{"formula": "ordered Mg0.5Zn0.5Se", "case": "(11-20) thin film, ≈8-Å-thick layer", "xc": "optB88-vdW", "theoretical smallest direct gap [eV]": 2.456}
{"formula": "guanajuatite (Bi2Se3)", "case": "(001) slab, thickness t = 17.1 Å", "xc": "vdW-DF2", "theoretical smallest direct gap [eV]": 1.111, "measured": "bulk Bi2Se3 (R-3m): band gap 0.3 eV (298 K)"}
{"formula": "cubic Cs3AlF6", "sg": "Fm-3m", "case": "(110) surface, 6.5 Å film", "xc": "PBE0@PBE", "theoretical smallest direct gap [eV]": 7.514}
{"formula": "ordered Sn0.5Si0.5O2", "sg": "#31", "case": "(100) slab, thickness t = 4.4 Å", "xc": "PBE", "remark": "doubtful: the gap is so narrow that the bands may be crossed or inverted", "theoretical smallest direct gap [eV]": 0.046}
{"formula": "zinc-blende AlP", "case": "(110) slab, thickness t = 5.8 Å", "xc": "HSE06", "theoretical smallest direct gap [eV]": 1.259, "measured": "bulk AlP (zincblende, F-43m): smallest direct gap 3.62 eV (298 K)"}
{"formula": "rhombohedral Sb2Se3", "sg": "R-3m", "case": "sheet, 3 layers", "xc": "r2SCAN+D4", "theoretical smallest direct gap [eV]": 0.377, "measured": "bulk Sb2Se3 (orthorhombic, Pnma): smallest direct gap 1.17 eV (298 K)"}
{"formula": "Ge1 Hf1 O4", "sg": "#65", "case": "(100) slab, thickness t = 6.5 Å", "xc": "LDA", "theoretical smallest direct gap [eV]": 1.784}
{"formula": "orthorhombic InS", "sg": "#58", "xc": "HSE06", "theoretical smallest direct gap [eV]": 2.351, "measured": "smallest direct gap 2.58 eV (orthorhombic, single crystal, 10 K, optical absorption)"}